{"formula": "NaCd4P3", "sg": "R-3m, No. 166", "xc": "sX-LDA", "calculated VBM–CBM gap [eV]": 0.3, "experiment": "NaCd4P3 (R-3m): band gap = 1.0 eV (nanostructure, diffuse reflectance)"}
{"formula": "(11-20) Fe6Co surface", "sg": "R-3, No. 148", "case": "slab thickness = 15.7 Å", "xc": "DFT-r2SCAN", "calculated VBM–CBM gap [eV]": 0.0}